Simulation summary

crystal, space group, method, bulk modulus [GPa], expt.
PrGd7Ga8O24, Cm, r²SCAN, 195, -
Cu8As, I4/mmm, r²SCAN, 150, -
LaPdCu, P-6m2, r²SCAN, 82, -
Zr4PdSi, P4/mcc, r²SCAN, 130, -
WNCl3, P-1, r²SCAN+D4, 13, -
ordered Fe3Ga0.5Al0.5, Cmmm, r²SCAN, 172, -
Pb2HgO2I2, C2/m, r²SCAN+rVV10, 35, -
Zr2VAl3, P6_3/mmc, r²SCAN, 119, -
ordered Sr0.75Ca0.25O, Cmmm, r²SCAN, 98, -
Ti5Re4Zn, R-3m, r²SCAN, 210, -
Y5Sb4Se, Immm, r²SCAN, 67, -
Tb2Ni2In, Cmmm, r²SCAN, 85, -
RbK2TbV2O8, P-3m1, r²SCAN, 51, -
Na3GdBr6, P2_1/c, r²SCAN+rVV10, 21, -
RhPd5, P4/mmm, r²SCAN+rVV10, 202, -
pyrite-type SiN2, -, r²SCAN, 351, bulk modulus = 354 GPa